First-principles data

| Crystal | Space group | System | Method | Remark | Result | measured |
|---|---|---|---|---|---|---|
| ordered W₀.₆Mo₀.₄ | I4/mmm | - | revPBE | - | average DOS within approximately ±0.2 eV of the Fermi level 0.509 states/eV per atom | - |
| C₂Hf₂NZr | P3̄m1 | - | DFT (PBE) | - | formation energy per atom -1.3 eV atom⁻¹ | - |
| Li₂N₂Si | I4/mmm | - | DFT (r2SCAN) | - | mh* (harmonic average over directions) 1.305 m_0 | - |
| AlPN2 | P-4m2 | on the lattice of AlBN2 | DFT (PBEsol) | - | average DOS within approximately ±0.2 eV of the Fermi level 0.341 states/eV per atom | - |
| rhombohedral GeTe | - | - | DFT (r2SCAN) | - | atomic volume 28 Å³/atom | GeTe (Fm-3m): volume 27.16 Å³/atom (diffraction) |
| hcp Zn | P63/mmc | +1.5% biaxial strain in the (11-20) plane | DFT (r2SCAN) | - | λep 0.849; mean free path of electrons at room temperature 9.169 nm | unstrained Zn (hcp, P63/mmc): electron–phonon coupling constant 0.38 |
| LiBaAs | P-6m2 | - | LDA (VWN) | - | theoretical VBM–CBM gap 0.5 eV | - |
| CaP₂Zn₂ | P3̄m1 | - | DFT (r2SCAN) | - | mh* (harmonic average over directions) 0.242 m_0 | - |
| rock-salt CaO | Fm3̄m | +1.6% uniaxial strain along [111], other dimensions held | PBE0@PBE | - | theoretical direct band gap 6.754 eV | unstrained CaO (NaCl structure, Fm-3m): smallest direct gap 6.88 eV (2 K, at X) |
| fluorite-type PtSn₂ | - | +1.5% uniaxial strain along [111] | DFT (r2SCAN) | - | atomic volume 23 Å³/atom | unstrained PtSn2 (Fm-3m): volume 22.19 Å³/atom (diffraction) |
| ordered AlP₀.₅Sb₀.₅ | P4̄m2 | +2.4% uniaxial strain along [110] | PBE0 | - | theoretical direct band gap 1.822 eV | - |
| ordered K₀.₇₅Na₁.₂₅S | P4̄3m | - | DFT (PBEsol) | - | formation energy per atom -1.0 eV atom⁻¹ | - |
| LaBi3 | Pm-3m | - | DFT (r2SCAN) | - | atomic volume 31 Å³/atom | - |
| NaCl-type CaS | - | - | DFT (r2SCAN) | - | VRH Poisson's ratio 0.216; polycrystalline longitudinal sound velocity 6.776 km s⁻¹; S-wave velocity of the polycrystalline material 4.077 km s⁻¹; ΘD (elastic) 470.7 K | - |
| α-Ta | - | +1.5% biaxial strain in the (001) plane, other dimensions held | DFT (PBEsol) | - | average DOS within approximately ±0.2 eV of the Fermi level 1.351 states/eV per atom; mean Fermi speed 5.896 10⁵ m/s; polarization-averaged intraband plasma energy 8.782 eV; free-carrier plasma energy in the ab plane 8.726 eV; Drude ħω_p (c-axis component) 8.893 eV; (ρλ)_avg over directions 4.268 10⁻¹⁶ Ω m² | unstrained Ta (Im-3m): plasma energy 6.2 eV |
| fcc Au | - | - | DFT (r2SCAN) | - | ΘD (elastic) 129.5 K | Debye temperature 162 K (calorimetric, limit T to 0 K) |
| CdF₆Sn | R3̄ | - | DFT (PBE) | - | atomic volume 17 Å³/atom | volume 15.06 Å³/atom (diffraction) |
| AlB2-type B₂Sc | - | +1.5% shear strain between [11-20] and [1-100] | DFT (PBEsol) | - | bulk resistivity at room temperature 8 μΩ cm | unstrained B2Sc (P6/mmm): resistivity 55 μΩ cm (293 K, approximate, read from a figure) |
| FI₃Rb₄ | Pm3̄m | - | PET-OMAD-S (machine-learned potential) | - | ΘD (elastic) 127.2 K | - |
| alpha-CW | - | +0.75% biaxial strain in the (10-10) plane | DFT (r2SCAN) | without LO-TO splitting | maximum zone-center phonon frequency (no LO-TO splitting) 610 cm^-1 | - |
| AlInO₃ | R3m | -0.5% biaxial strain in the (0001) plane | rev-vdW-DF2 | - | theoretical direct band gap 2.434 eV | - |
| B2 YZn | Pm-3m | -1.5% uniaxial strain along [001] | DFT (PBEsol) | - | average DOS within approximately ±0.2 eV of the Fermi level 1.154 states/eV per atom; mean Fermi speed 2.846 10⁵ m/s; polarization-averaged intraband plasma energy 4.050 eV; free-carrier plasma energy in the ab plane 4.137 eV; Drude ħω_p (c-axis component) 3.871 eV; (ρλ)_avg over directions 10.27 10⁻¹⁶ Ω m² | - |
| ClNSr₂ | R3̄m | - | DFT-LDA | - | stiffness matrix element C33 102.2 GPa; stiffness matrix element C44 35.75 GPa; VRH Poisson's ratio 0.256; polycrystalline longitudinal sound velocity 4.994 km s⁻¹; S-wave velocity of the polycrystalline material 2.862 km s⁻¹; ΘD (elastic) 339.9 K | - |
| L12 Pt₃Sc | Pm3̄m | - | DFT (PBEsol) | - | ρ 16.96 g/cm3; average nearest-neighbor distance ⟨dNN⟩ 2.794 angstrom; lattice constant a 3.951 angstrom; average Pt-site bond length (12 nearest neighbors) 2.794 angstrom | a = 3.958 Å (diffraction) |
| InAuAgSb | P3m1 | - | PET-OMat-S (machine-learned potential) | - | lowest Γ-point phonon frequency excluding acoustic modes (imaginary reported as negative) 61.71 cm^-1 | - |
| half-Heusler GeHfPt | - | +1% biaxial strain in the (110) plane | DFT (PBEsol) | - | polycrystalline longitudinal sound velocity 4.338 km s⁻¹; S-wave velocity of the polycrystalline material 2.235 km s⁻¹; ΘD (elastic) 278.1 K | - |
| TiPt2Al | P4mm | - | PET-OMAD-S (machine-learned potential) | - | lowest Γ-point phonon frequency excluding acoustic modes (imaginary reported as negative) 79.87 cm^-1 | - |
| AuCuSc₂ | P4/mmm | - | PET-MAD-S 1.6 (machine-learned potential) | doubtful: the cell and its end members may not have kept one structure | mixing energy relative to ScAu and ScCu in the Pm3̄m structure 5.258 meV/atom | - |
| BGaPSb | P3m1 | at 3 GPa | DFT (r2SCAN) | - | atomic volume 19 Å³/atom | - |
| IrRhAg2 | P3m1 | - | DFT (PBEsol) | - | average DOS within approximately ±0.2 eV of the Fermi level 0.894 states/eV per atom; mean Fermi speed 3.930 10⁵ m/s; GH 72.71 GPa; isotropic Young's modulus in the Voigt–Reuss–Hill (VRH) scheme 194.2 GPa; stiffness matrix element C11 354.9 GPa; stiffness matrix element C12 154.2 GPa | - |
| Nowotny–Juza LiPZn | - | -0.5% uniaxial strain along [001] | DFT (PBEsol) | without LO-TO splitting | maximum zone-center phonon frequency (no LO-TO splitting) 389 cm^-1 | unstrained LiPZn (F-43m): highest zone-centre phonon 363 cm⁻¹ (Raman scattering) |
| BInSb₂ | P4̄m2 | - | RPBE | doubtful | average DOS within approximately ±0.2 eV of the Fermi level 0.098 states/eV per atom | - |